DFT results

Within MACE-MPA-0+D3(BJ) (machine-learned potential), YScGaN3 [Imm2] (remark: without LO-TO splitting) is found to have a highest optical phonon frequency at Γ of 568 1/cm. Within PBEsol, NiAs-type niobium monosulfide (+3% biaxial strain in the (0001) plane) (remark: without LO-TO splitting) is found to have a highest optical phonon frequency at Γ of 382 1/cm. wurtzite GaN [P63mc] (at 7.5 GPa) was studied in PBE (remark: without LO-TO splitting), where its highest optical phonon frequency at Γ equals 688 1/cm. As measured, GaN (P63mc) at ambient pressure has a highest zone-centre phonon of 692 cm⁻¹ (300 K, inelastic x-ray scattering). Within r²SCAN, ordered Mg₀.₅Cd₀.₅ [Pm3̄m, no. 221] (remark: without LO-TO splitting) is found to have a highest optical phonon frequency at Γ of 187 1/cm.